Simulation summary

Q: What does TM give for BaCu2Te2 in I4/mmm (remark: doubtful: the gap is so narrow that the bands may be crossed or inverted)?
A: The calculated energy gap is 0.02 eV.

Task: estimate the DD-PBE0 result for ZnHgO2 in C2/c (-4.5% biaxial strain in the (001) plane).
Answer: calculated energy gap 2.19 eV

Q: What does r2SCAN give for As2O3 in Fdd2, No. 43?
A: The calculated energy gap is 3.98 eV.
Experiment gives As2O3 (phase not stated) a band gap of 4.0 eV.

Task: estimate the HSE06 result for SrCoO6Br in P312, No. 149.
Answer: calculated energy gap 3.40 eV

Task: estimate the HISS result for Ba3SrTa2O9 in P-3m1 (+2.4% biaxial strain in the (10-10) plane).
Answer: calculated energy gap 5.72 eV

Task: estimate the PBEsol result for MgHgZn3Se5 in R3m, No. 160 (same cell size and shape as MgHgZn3S5).
Answer: calculated energy gap 0.65 eV

Q: What does rVV10 give for C15 LaCo2 in Fd-3m, No. 227?
A: The calculated energy gap is 0.00 eV.

Q: What does r2SCAN+D3(BJ) give for RhAu in I41/amd (on the lattice of RhPt)?
A: The calculated energy gap is 0.00 eV.

Task: estimate the HISS result for TaRh2B4 in Immm, No. 71.
Answer: calculated energy gap 0.00 eV

Q: What does r2SCAN+rVV10 give for Hg6ZnS2Se5 in R3m, No. 160 (sheared by +3.38% between the [0001] and [1-100] axes)?
A: The calculated energy gap is 0.00 eV.

Q: What does HSE06 give for rock-salt MgSe in Fm-3m (-3% uniaxial strain along [111])?
A: The calculated energy gap is 2.43 eV.
Experimentally, unstrained MgSe (zincblende, F-43m) has a band gap of 4.0 eV.

Q: What does GW (G0W0 from HSE06) give for ordered Al0.75Ga0.25O in P1, No. 1 (-1.2% axial strain in the [001] direction)?
A: The calculated energy gap is 4.51 eV.

Q: What does DSH give for LiCuGa2Se4 in I-42m, No. 121 (+1% axial strain in the [100] direction)?
A: The calculated energy gap is 2.11 eV.

Task: estimate the HSE06 result for ZnGa2S4 in C2/m.
Answer: calculated energy gap 1.84 eV

Task: estimate the r2SCAN result for ZrGe2O6 in P-31m (+4.5% shear strain between [11-20] and [0001]).
Answer: calculated energy gap 4.00 eV

Q: What does HSE06 give for NaBiSeTe in R3m, No. 160?
A: The calculated energy gap is 1.73 eV.

Q: What does DSH give for ordered Ga0.25Al0.75N in P3m1, No. 156 (+1.5% axial strain in the [0001] direction)?
A: The calculated energy gap is 5.21 eV.
In the lab, Ga0.25Al0.75N (alloy, P63mc) shows a band gap of 5.2 eV (film, doped, 295 K, photoluminescence).

Task: estimate the PBEsol result for TiNbAl6 in C2/m, No. 12.
Answer: calculated energy gap 0.00 eV

Q: What does HSE06 give for Ga2Al2P3Sb in C2, No. 5 (at 6 GPa)?
A: The calculated energy gap is 1.60 eV.

Q: What does WC give for Mg2PbHgTe4 in P3m1, No. 156?
A: The calculated energy gap is 0.79 eV.

Task: estimate the r2SCAN result for chalcopyrite MgSiAs2 in I-42d.
Answer: calculated energy gap 1.52 eV
Measurements on MgSiAs2 (I-42d) find a band gap of 1.83 eV.

Task: estimate the RS-DDH result for MgHg2ZnTe4 in P3m1 (+2.25% shear strain between [11-20] and [0001]).
Answer: calculated energy gap 0.75 eV

Task: estimate the HSE06 result for gamma-CuTi-type TiAg (sheared by +2.4% between the [100] and [001] axes).
Answer: calculated energy gap 0.00 eV

Task: estimate the DD-r2SCANH result for PdTeO3 in P2_1/m, No. 11 (-1% (001) biaxial strain).
Answer: calculated energy gap 2.13 eV

Q: What does HSE06+D3(BJ) give for 2H-TaS2 in P63/mmc (+1.5% uniaxial strain along [11-20])?
A: The calculated energy gap is 0.00 eV.

Q: What does r2SCAN give for SrNa2SiTe4 in I-42m, No. 121?
A: The calculated energy gap is 1.42 eV.

Q: What does CAM-B3LYP give for Rb2TiBr4I2 in C2/m, No. 12?
A: The calculated energy gap is 5.21 eV.

Q: What does r2SCAN+rVV10 give for ordered Sn0.75Ge0.25O2 in Pmmm, No. 47?
A: The calculated energy gap is 1.64 eV.

Task: estimate the rVV10 result for Y2H2SeS3 in Pm, No. 6 (-0.75% axial strain in the [010] direction).
Answer: calculated energy gap 1.83 eV

Task: estimate the MS-B86bl result for ZnB2O4 in C2/c, No. 15.
Answer: calculated energy gap 4.70 eV

Task: estimate the HSE06 result for L12 Ni3Fe (-2% axial strain in the [110] direction).
Answer: calculated energy gap 0.00 eV

Task: estimate the PBEsol+D3 result for In3P2As in C222, No. 21.
Answer: calculated energy gap 0.19 eV